## Cd3SbI3 in Pm
PBEsol results
computed band gap: 0.71 eV

## SnO in Pmn21
rev-vdW-DF2 results
mean electron effective mass: 0.34 electron masses

## TaS2 (tantalum disulfide) in R-3m, No. 166
vdW-DF-cx results
volume: 19.0 Å³ per atom
observed: TaS2 (Fmm2): volume 35.06 Å³/atom (diffraction)

## HfWO4 in C2/m, No. 12
r²SCAN results
volume: 13.4 Å³ per atom